First-principles data

## cubic ScNiBi(110)/tetragonal HfO$_2$(100) interface
r2SCAN+rVV10 with HSE06 band edges results
valence offset (film less substrate): 5.06 eV
conduction offset (film less substrate): -1.04 eV

## L21 Co$_2$FeAl(110)/cubic ZnAl$_2$O$_4$(110) interface
r2SCAN+rVV10 results
remark: this method failed a lab check: work of separation
work of separation: 1.38 J/m²

## Ta$_8$CoSi$_3$ (P422)
DFT-r2SCAN results
remark: the magnetic order is undecided
net moment: 0.00 μB/atom

## cubic MgSe$_2$(100)/cubic ZnSe$_2$(100) interface
r2SCAN+rVV10 results
work of separation: 0.894 J/m²
shortest distance across: 2.66 Å
interface dipole: -0.0960 eV

## baddeleyite-type hafnia
DFT-HSE06 results
computed least direct gap: 5.77 eV
computed band gap with spin-orbit coupling: 5.69 eV
experiment: smallest direct gap = 5.61 eV (monoclinic, powder, 300 K, diffuse reflectance), band gap = 5.7 eV (monoclinic)

## In$_{0.3125}$Ga$_{0.6875}$As$_{0.25}$Sb$_{0.75}$/In$_{0.3125}$Al$_{0.6875}$As$_{0.125}$Sb$_{0.875}$ heterostructure on GaSb(001)
HSE06 + spin-orbit coupling results
electron barrier from the first layer into the second: 0.850 eV
hole barrier from the first layer into the second: 0.169 eV
computed first layer's gap: 0.313 eV
computed second layer's gap: 1.33 eV

## Pnma CaSnO3(001) on P-4m2 Ga2AsP(112) [zincblende (110)], fit 4
r2SCAN+rVV10 with HSE06 band edges results
valence offset (film less substrate): -3.41 eV
conduction offset (film less substrate): -0.958 eV

## monoclinic V$_2$O$_5$(001)/orthorhombic Al$_2$TiO$_5$(010) interface
r2SCAN+rVV10 with HSE06 band edges results
valence offset (film less substrate): -1.45 eV
conduction offset (film less substrate): -3.34 eV